## B2 PtAl
DFT-PBEsol results
volume: 14.3 A^3/atom

## tetragonal CuAgP2N4 (space group I-4, #82), m/n superlattice, m = 1, n = 1
PET-OMat-S+D3(BJ) (machine-learned potential) results
volume: 10.3 A^3/atom

## trigonal YCu3P2 (space group P-3m1, #164)
DFT-PBEsol results
volume: 14.4 A^3/atom

## rhombohedral Ba2La4FeCo (space group R3m, #160), m/n superlattice, m = 2, n = 2
DFT-PBEsol results
volume: 34.0 A^3/atom

## Zr4RhCu (space group Cmmm)
DFT-r2SCAN results
volume: 19.3 A^3/atom

## rhombohedral KGdSe2 (space group R-3m, #166)
DFT-PBEsol results
volume: 28.7 A^3/atom

## rhombohedral Zn2Cd2SeTe3 (space group R3m, #160), m/n superlattice, m = 4, n = 4
MACE-MPA-0 (machine-learned potential) results
volume: 31.6 A^3/atom

## orthorhombic MoWBC2 (space group Imm2, #44), m/n superlattice, m = 1, n = 1
PET-MAD-S 1.6 (machine-learned potential) results
volume: 9.2 A^3/atom

## MoCrNi (space group Imma)
PET-OMat-S (machine-learned potential) results
volume: 12.6 A^3/atom

## orthorhombic Fe2CoNi2Ir7 (space group Cmm2, #35), m/n superlattice, m = 2, n = 2
DFT-PBEsol results
volume: 12.7 A^3/atom

## monoclinic MgCoPtSi2 (space group C2/m, #12), m/n superlattice, m = 1, n = 1
DFT-PBEsol results
volume: 15.1 A^3/atom

## orthorhombic TiAg (space group Pmma, #51)
EAM (force field) results
volume: 17.7 A^3/atom
observed: TiAg (P4/mmm): volume 17.17 Å³/atom (diffraction)

## HgCu2SbSe2S2 (space group Fmm2), 1 + 1 superlattice
WC results
volume: 23.2 A^3/atom

## tetragonal Sc2Te3 (space group I4_1md, #109)
DFT-HSE06 results
volume: 43.3 A^3/atom
observed: Sc2Te3 (Fddd): volume 29.41 Å³/atom (298 K, diffraction)

## NiZn3 (space group I4/mmm)
optB88-vdW results
volume: 12.6 A^3/atom

## tetragonal Cs2CaMgSb2 (space group P-4m2, #115)
DFT-HSE06 results
volume: 40.1 A^3/atom

## orthorhombic CuIrAl4 (space group Pmmn, #59), m/n superlattice, m = 2, n = 2
DFT-PBEsol results
volume: 16.4 A^3/atom

## monoclinic HfTiW4N2 (space group P2_1/m, #11), m/n superlattice, m = 2, n = 2
DFT-HSE06 results
volume: 13.3 A^3/atom

## orthorhombic Cr2Co2AlGa (space group Aem2, #39), m/n superlattice, m = 2, n = 2
MACE-MPA-0 (machine-learned potential) results
volume: 11.8 A^3/atom

## trigonal CaBeSbH (space group P3m1, #156)
TM results
volume: 16.8 A^3/atom

## Y2CuInC (space group P4/mmm)
SevenNet-0 (machine-learned potential) results
volume: 20.5 A^3/atom

## tetragonal InGaBiAs (space group P-4m2, #115), m/n superlattice, m = 2, n = 2
DFT-r2SCAN results
volume: 30.1 A^3/atom

## B2 NdHg
DFT-PBEsol results
volume: 26.9 A^3/atom
observed: volume 26.98 Å³/atom (diffraction)

## monoclinic CrMnAsP (space group P2_1, #4), m/n superlattice, m = 2, n = 2
SevenNet-0 (machine-learned potential) results
volume: 13.2 A^3/atom